Computed values

Within r²SCAN+rVV10, TlEr<sub>3</sub>Te<sub>2</sub> (C2/m) is found to have an atomic volume of 28.4 A^3/atom. Within r²SCAN+rVV10, LuCuW2O8 (P2/c) is found to have an atomic volume of 11.8 A^3/atom. In experiments on it, the volume is 12.02 Å³/atom (diffraction). Within r²SCAN+U, CaAg<sub>2</sub>O<sub>4</sub> (I4<sub>1</sub>/a) is found to have an atomic volume of 12.7 A^3/atom. SnV3O9 (P-1) was studied in r²SCAN+U, where its atomic volume equals 13.9 A^3/atom. Fe<sub>4</sub>GeAs<sub>3</sub> (Pm) was studied in DFT-r2SCAN, where its atomic volume equals 14.0 A^3/atom. Within DFT-r2SCAN, Ho<sub>5</sub>BeS<sub>4</sub> (I4/m) is found to have an atomic volume of 20.9 A^3/atom. Within DFT-r2SCAN, Na<sub>2</sub>ZnGeSe<sub>4</sub> (I-4) is found to have an atomic volume of 26.4 A^3/atom. Within HSEsol, chalcopyrite copper gallium sulfide is found to have an atomic volume of 18.3 A^3/atom. Experiment gives CuGaS2 (I-42d) a volume of 18.75 Å³/atom (diffraction). SrLaEuNbO<sub>6</sub> (P-1) was studied in DFT-r2SCAN, where its atomic volume equals 14.9 A^3/atom. Within r²SCAN+rVV10, Sc<sub>3</sub>S<sub>4</sub> (C2/m) is found to have an atomic volume of 19.6 A^3/atom. cotunnite-type barium bromide chloride was studied in r²SCAN+rVV10, where its atomic volume equals 32.3 A^3/atom. Ga7Pb2 (P-31m) was studied in DFT-r2SCAN, where its atomic volume equals 22.5 A^3/atom.